- monoclinic TaPdTe3S (Cm), same cell size and shape as PtPdTe3S: HSE06+D3(BJ) electronic density of states near the Fermi level (within about 0.2 eV) 0.475 states/eV per atom
- hexagonal HfReSi (P-62m): HSE06 calculated band-gap energy 0.00 eV
- Cd4HgTe5 (R3m), +4.5% shear strain between [11-20] and [0001]: r²SCAN+D3(BJ) calculated band-gap energy 0.55 eV; vs measured: unstrained Cd4HgTe5 (alloy, F-43m): band gap 1.05 eV (300 K, optical transmission)
- hexagonal CuAl6Ge2 (P-62m): HISS electronic density of states near the Fermi level (within about 0.2 eV) 0.326 states/eV per atom
- rhombohedral MgCd2Zn2O5 (R3m): HISS cell volume per atom 13.3 Å^3/atom
- hexagonal MgAlB4 (P6/mmm), 1:1 superlattice: HISS calculated band-gap energy 0.00 eV; vs measured: MgAlB4 (phase not stated): band gap 0 eV (a metal, no gap)
- zincblende GaN (F-43m), under uniaxial strain of +2.25% in the [111] direction: GFN1-xTB (tight binding) ΔE vs. the undeformed cell 3.363 meV per atom, uniaxial stress (tension positive) 3.676 GPa
- Cs4AuCl3 (Pm-3m): N12-SX cell volume per atom 45.0 Å^3/atom
- trigonal SiC (P3m1), +3% equibiaxial strain in (11-20): QSGW calculated band-gap energy 2.68 eV; vs measured: unstrained SiC (4H, P63mc): band gap 3.2 eV (indirect)
- AlGa3O4F4 (P3m1): rVV10 C13 77.63 GPa, C33 215.2 GPa, C44 47.08 GPa, Voigt-Reuss-Hill Poisson ratio ν_VRH 0.338
- LaAuCuGa (R3m), on the lattice of LaNiCuGa: PBEsol electronic density of states near the Fermi level (within about 0.2 eV) 0.666 states/eV per atom, average v_F 4.078 10⁵ m/s, isotropically averaged Drude plasma energy 4.706 eV, ab-plane unscreened plasma frequency 5.324 eV, bare c-axis plasma frequency ω_p,c 3.121 eV, directionally averaged resistivity–mean free path product 12.01 10⁻¹⁶ Ω m²
- RbPCl3F (P1): HSE06 (remark: without LO-TO splitting) highest phonon wavenumber at q = 0 (without LO–TO splitting) 816 cm-1
- cubic Ca2AlVO6 (Fm-3m): PBEsol cell volume per atom 10.3 Å^3/atom
- Cu2Sb-type MnAlGe, under 15 GPa pressure: r2SCAN (remark: without LO-TO splitting) highest phonon wavenumber at q = 0 (without LO–TO splitting) 392 cm-1
- rhombohedral MgZn4Se3Te2 (R3m), +2% equibiaxial strain in (0001): HSE06 calculated band-gap energy 1.57 eV
- cubic ScAlIn (F-43m): optB88-vdW electronic density of states near the Fermi level (within about 0.2 eV) 0.730 states/eV per atom, average v_F 3.901 10⁵ m/s
- monoclinic K3TlIn2I6 (Cm): PBEsol polycrystalline P-wave velocity 2.257 km s⁻¹, transverse acoustic velocity v_T in polycrystalline form 1.137 km s⁻¹, θ_D^el 109.2 K
- monoclinic K2YBiS4 (P2/m): r²SCAN+D3(BJ) static ε_r 19.2
- orthorhombic TiSi3C4 (Pmm2): SevenNet-l3i5 (machine-learned potential) bulk modulus B 182 GPa
- zincblende ZnO: r²SCAN+D3(BJ) calculated smallest valence-to-conduction band gap at the same k-point 1.132 eV; vs measured: band gap 3.27 eV (zinc blende)
- orthorhombic TiNbGaAl (Pmmm), -2% equibiaxial strain in (100): HSE06 calculated band-gap energy 0.00 eV
- tetragonal Pd2CuAgSn8 (I4/mmm): WC electronic density of states near the Fermi level (within about 0.4 eV) 0.430 states/eV per atom
- tetragonal Pd3In2 (I4/mmm): SCAN+rVV10 cell volume per atom 16.6 Å^3/atom
- MgCu5 (Cmmm): EAM (force field) (remark: doubtful: it relaxed to a cell whose proportions differ from the given one's by over 8%; without LO-TO splitting) highest phonon wavenumber at q = 0 (without LO–TO splitting) 348 cm-1